DFT results

Compound  Space group  System  Theory  Volume [Å^3/atom]  measured
Nb4P2O  P-6m2  -  MACE-MPA-0 (machine-learned potential)  15.3  -
GdNi3Al9  R32  -  PBE+U  16.3  volume = 16.26 Å³/atom (diffraction)
ordered Mg0.75Zn0.25O  P4/mmm  under 2.5 GPa  rigid-ion Morse (force field)  9.3  -
willemite-II silicon nitride  -  -  PBE+D3  9.7  Si3N4 (P63/m): volume = 10.40 Å³/atom (295 K, diffraction)
InCrO3  R3c  -  GGA-PBE  11.3  -
ordered Ge0.75Si0.25O2  R-3  [1-100] axis strained uniaxially by +1.6%  GGA-PBEsol  8.5  -
ordered Sr0.75Ca0.25Se  Cmmm  (001)-plane biaxial strain: -1.6%  PET-OMAD-S+D3(BJ) (machine-learned potential)  26.9  -
ZnGa2  P4/mmm  -  GGA-PBEsol  17.0  -
rock-salt magnesium oxide  -  -  vdW-DF-C09  9.5  volume = 9.35 Å³/atom (300 K, diffraction)
ZrSiO4 (zirconium silicate)  F-43m  -  MACE-MPA-0 (machine-learned potential)  24.1  ZrSiO4 (I41/amd): volume = 10.90 Å³/atom (diffraction)
Ga2AlAs3  Imm2  -  LDA  22.3  -
MoTiAgAl6  P2  under 7.5 GPa  r²SCAN  15.0  -
RuNi  P3m1  -  MACE-MPA-0 (machine-learned potential)  12.6  -
In3Br2I  P-6m2  -  GGA-PBEsol  35.6  -
rock-salt calcium oxide  -  under 9 GPa  TPSS  13.1  CaO (Fm-3m) at ambient pressure: volume = 13.94 Å³/atom (298 K, diffraction)
Cr3V2N5  R-3m  under 15 GPa  MACE-MPA-0 (machine-learned potential)  8.0  -
La2CoAlO6  P4/mmm  (100)-plane biaxial strain: -1%  GGA-PBE  11.0  -
Co3Ag3Sn2  Pmm2  -  MACE-MPA-0 (machine-learned potential)  16.2  -
In5PAs2Sb2  R3m  at 0.5 GPa  PBE+D3(BJ)  30.5  -
ordered W0.5Mo0.5STe  P-6m2  under 6 GPa  r2SCAN+rVV10  19.6  -
pyrophanite (manganese titanate)  -  (0001)-plane biaxial strain: -1.5%  rigid-ion Morse (force field)  11.0  unstrained MnTiO3 (R-3): volume = 10.89 Å³/atom (diffraction)
InB3N4  P-43m  -  r2SCAN+D4  8.0  -
Ga2NAs  Cm  -  PET-MAD-S 1.6 (machine-learned potential)  16.4  -
rock-salt lithium hydride  -  (001)-plane biaxial strain: -1%  PET-OMAD-S (machine-learned potential)  7.7  unstrained LiH (Fm-3m): volume = 8.16 Å³/atom (diffraction)